Simulation summary

| Crystal | Symmetry | System | Method | Result | expt. |
|---|---|---|---|---|---|
| In₃AsSe₃ | #8 | - | r2SCAN+rVV10 | hole mass in the heaviest direction 3.17 mₑ; holes' distance to the next band at their edge 0.52 eV; electrons' least distance to the next band, among the states near their edge 1.32 eV; holes' least distance to the next band, among the states near their edge 0.22 eV | - |
| Ca₂Pt₃Ge | #166 | - | r²SCAN | net magnetic moment 0.00 μB/atom | - |
| KEuS₂ | #166 | - | r²SCAN | volume 27.4 Å³/atom | volume 26.45 Å³/atom (302 K, diffraction) |
| KNaTa₂S₄ | #164 | temperature: 300 | r²SCAN | share of the heat-carrying phonons' scattering that is by four-phonon collisions at 300 K by the Boltzmann equation in r2SCAN 9 %; free path beyond which half of the heat is carried at 300 K by the Boltzmann equation in r2SCAN 66.0 nm | - |